First-principles data

At the PBE level, In<sub>5</sub>Sb<sub>3</sub>As<sub>2</sub> (space group I-4m2) ((001) biaxial strain, ε = -2.25%) (remark: doubtful) shows a strain-induced change in total energy of 6.600 meV per atom.

At the r2SCAN+D3(BJ) level, Ga<sub>5</sub>In<sub>3</sub>Se<sub>6</sub>S<sub>2</sub> (space group P3m1) ((0001) biaxial strain, ε = -1%) shows a direction-averaged hole mass m<sub>h</sub> (harmonic mean) of 0.384 m₀, a strain-induced change in total energy of 1.944 meV per atom and a mean in-plane stress (negative in compression) of -1.164 GPa.

At the PBE level, magnesium cadmium zinc oxide (Mg<sub>2</sub>CdZn<sub>2</sub>O<sub>5</sub>) (space group R3m) (ε_[11-20] = -2%, uniaxial) shows a cell length a of 3.331 Å, a c of 41.40 Å, a mass per unit volume of 4.728 g cm⁻³, a nearest-neighbor distance averaged over all atoms of 2.005 Å, a minimum distance from Cd to its nearest neighbors of 2.172 Å and a largest Cd–ligand distance in the first coordination shell of 2.230 Å.

At the PBE+U level, Cs2TlMnF6 (space group R-3m) shows a formation enthalpy of -2.73 eV atom⁻¹.

According to PET-MAD-S 1.6+D3(BJ) (machine-learned potential), WS2 (space group P63/mmc) (-1.2% biaxial strain in the (0001) plane) (remark: without LO-TO splitting) has a maximum zone-center phonon frequency (no LO-TO splitting) of 426 cm-1. Experimentally, unstrained WS2 (P63/mmc) has a highest zone-centre phonon of 438.3 cm⁻¹ (powder, 300 K, infrared reflectance).

According to rev-vdW-DF2, half-Heusler SnAuSc (space group F-43m) has a VRH Poisson's ratio of 0.287, a polycrystalline longitudinal elastic wave velocity v<sub>l</sub> of 4.189 km/s, an aggregate shear-wave velocity V<sub>S</sub> of 2.288 km/s and a Debye temperature (elastic) of 267.7 K.

At the LDA level, 1T-HfS2 (space group P-3m1) shows a compression modulus of 45 GPa. When HfS2 (P-3m1) is measured, the bulk modulus is 31.9 GPa.

According to mBJ, hafnium titanium oxide (HfTiO<sub>4</sub>) (space group P-4m2) has a computed minimum direct band gap of 3.370 eV.

At the r²SCAN level, GeSi3O8 (space group C2/m) shows an atomic volume of 8.2 Å3/atom.

According to PBEsol, Ga<sub>2</sub>NP (space group Cm) has a minimum distance from P to its nearest neighbors of 2.249 Å and a largest P–ligand distance in the first coordination shell of 2.352 Å.

At the LDA level, half-Heusler BiNiMg (space group F-43m) (pressurized to 1 GPa) shows a lowest zone-center optical phonon frequency (negative if imaginary) of 166.6 cm-1.

At the PET-MAD-S 1.6 (machine-learned potential) level, Hf3ZrO8 (space group P-4m2) (+1.6% biaxial strain in the (100) plane, other dimensions held) shows a strain-induced change in total energy of 7.421 meV per atom and a mean in-plane stress (negative in compression) of 6.200 GPa.

At the PBE level, W<sub>2</sub>Si<sub>3</sub>C<sub>5</sub> (space group R3m) shows a density of states within about 0.2 eV of the Fermi energy of 0.276 states/eV per atom.

According to PBE0@PBE, BN (space group P-6m2) has a computed bandgap of 6.42 eV. As measured, it has an optical gap of 6.04 eV (deep-UV cryogenic micro-photoluminescence of the exciton).

According to r²SCAN, magnesium manganese selenide (MgMnSe<sub>2</sub>) (space group P-4m2) (pressurized to 0.5 GPa) has an atomic volume of 25.4 Å3/atom.

At the PBE+U level, Cs2Sb2Ni2O7 (space group P-3m1) shows an atomic volume of 21.1 Å3/atom.